Calculations on zincospiroffite (Zn2Te3O8) with r2SCAN0 yield a calculated minimum vertical gap between the valence and conduction bands of 5.91 eV.
With DFT (PBEsol), we obtain for B1 lanthanum monosulphide a cell parameter a of 5.805 Å. In the lab, it shows a = 5.852 Å (fcc).
With RPBE, we obtain for melilite-type Ca2ZnSi2O7 a cell parameter a of 7.989 Å and a lattice constant c of 5.134 Å. Experiment gives it a = 7.87, c = 5.01 Å (melilite type, tetragonal).
With MS2, we obtain for TlSe-type thallium monosulfide a ΔH_f of -0.22 eV atom⁻¹. Experiment gives TlS (I4/mcm) a formation enthalpy of -52.72 kJ/mol (298 K).
With r2SCAN0, we obtain for Na2WO4 (space group Fd-3m) an optical permittivity ε_opt of 2.61.
Calculations on Nb2C (space group Pnma) with DFT (r2SCAN) yield a crystal cohesive energy of 7.40 eV atom⁻¹. Experiment gives Nb2C (hexagonal, P63/mmc) a cohesive energy of 8.1 eV per atom (atomization energy from thermochemical data at 298 K).
With HSE06+D3, we obtain for PbO (space group P4/nmm) a ΔH_f of -1.05 eV atom⁻¹. As measured, it has a formation enthalpy of -219 kJ/mol (litharge, 298 K).
Calculations on L12 scandium trialuminide with RPBE yield a shear modulus of a randomly oriented polycrystal of 66.4 GPa, an isotropic Young's modulus of 157 GPa, a ν_iso of 0.183, a C11 of 171 GPa, a C12 of 38.4 GPa and a C13 of 38.4 GPa. Experimentally, it has a shear modulus of 68.4 GPa (polycrystal, ultrasonic pulse echo), a Young's modulus of 166 GPa (295 K) and a Poisson's ratio of 0.22 (L1_2, 298 K).
Calculations on trigonal caesium antimony bromide (space group P-3m1, #164) (lattice parameters and atomic positions from r2SCAN+rVV10) with HSE06 with spin-orbit coupling yield a calculated band gap E_g of 2.24 eV. Measurements on it find an optical gap of 2.52 eV (powder, absorption edge).
Calculations on tetragonal iron digermanide (space group I4/mcm, #140) with r2SCAN0 yield a cell parameter a of 6.010 Å and a lattice constant c of 4.946 Å. As measured, it has a = 5.899, c = 4.941 Å (diffraction).
Calculations on Ruddlesden-Popper Ba3Zr2S7 (space group P42/mnm, #136) with DFT (PBE) yield a cell parameter a of 7.150 Å and a lattice constant c of 25.427 Å. In experiments on it, a = 7.056, c = 25.371 Å (153 K, diffraction).
Calculations on alpha-diarsenic tritelluride (space group C2/m, #12) with revTPSS yield a calculated band gap E_g of 0.43 eV. In experiments on it, the band gap is 1.0 eV (298 K).
Calculations on orthorhombic molybdenum(II) iodide (space group Cmce, #64) with r2SCAN, corrected for spin-orbit coupling yield a calculated minimum vertical gap between the valence and conduction bands of 1.79 eV.
Calculations on tetragonal thorium oxide sulfide (space group P4/nmm, #129) with hybrid DFT (HSE06) yield a ΔH_f of -3.24 eV atom⁻¹.
With hybrid DFT (HSE06), we obtain for UAs2 (space group P4/nmm) an atomic volume of 22.0 Å³/atom. Experimentally, it has a volume of 21.15 Å³/atom (diffraction).
Calculations on orthorhombic CsYCdSe3 (space group Cmcm, #63) with SCAN yield a cell parameter a of 4.266 Å, a lattice parameter b of 16.076 Å and a lattice constant c of 11.136 Å. As measured, it has a = 4.239, b = 15.819, c = 11.064 Å (153 K, diffraction, on the paper's own axes).
With PBE0, we obtain for orthorhombic EuZnGeS4 (space group Fddd, #70) a local spin moment on Eu of 6.93 μ_B.
With hybrid DFT (HSE06), we obtain for cubic europium hexaboride (space group Pm-3m, #221) a C33 of 446 GPa, a C44 of 74.3 GPa and a C66 of 74.3 GPa. Measurements on it find a C44 of 60 GPa (single crystal, 200 K, ultrasonic).
With vdW-DF3-opt2, we obtain for hexagonal Ta4AlC3 (space group P63/mmc, #194) a ΔH_f of -0.57 eV atom⁻¹.
With RPBE, we obtain for cubic cobaltosic oxide an atomic volume of 9.8 Å³/atom. Experimentally, it has a volume of 9.43 Å³/atom (296 K, diffraction).
Calculations on bertrandite (Be4Si2O7(OH)2) with BLYP yield a C33 of 228 GPa, a C44 of 87.0 GPa and a C66 of 61.5 GPa.
Calculations on spinel cadmium selenochromite (space group Fd-3m, #227) with LAK yield a cell parameter a of 10.977 Å. When it is measured, a = 10.721 Å (spinel).
With vdW-DF3-opt2, we obtain for orthorhombic lithium orthothiogermanate (space group Pnma, #62) a calculated minimum vertical gap between the valence and conduction bands of 2.42 eV. Experimentally, it has a band gap of 4.13 eV (orthorhombic).
With rVV10, we obtain for orthorhombic Ag5SbS4 (space group Cmc21, #36) a cell parameter a of 7.901 Å, a lattice parameter b of 12.507 Å and a lattice constant c of 8.850 Å. In the lab, Ag5SbS4 (Cmc21) shows a = 7.873, b = 12.467, c = 8.583 Å (diffraction, on the paper's own axes).